{"compound": "Hg3Ta2F12", "space_group": "C2/m", "method": "DFT-HSE06", "volume [Å³/atom]": 25.3}
{"compound": "Mo2Si3", "space_group": "I4/mmm", "method": "DFT-r2SCAN", "volume [Å³/atom]": 13.6}
{"compound": "trigonal Cu2 Te5 Zr2", "space_group": "#164", "system": "nonmagnetic calculation", "method": "DFT-r2SCAN", "volume [Å³/atom]": 28.5}
{"compound": "monoclinic Al1 I1 Te1", "space_group": "#14", "method": "optB86b-vdW", "volume [Å³/atom]": 35.5}
{"compound": "trigonal Br1 Cl3 Th2", "space_group": "#156", "method": "r2SCAN+rVV10", "volume [Å³/atom]": 26.7}
{"compound": "Rb2KO(NO2)", "space_group": "I4cm", "method": "r2SCAN+rVV10", "volume [Å³/atom]": 20.6}
{"compound": "LiNi6Si4", "space_group": "P-6m2", "method": "DFT-r2SCAN", "volume [Å³/atom]": 11.9}
{"compound": "tetragonal Au3 Ca5", "space_group": "#140", "method": "DFT-r2SCAN", "volume [Å³/atom]": 27.7, "expt.": "volume = 27.83 Å³/atom (diffraction)"}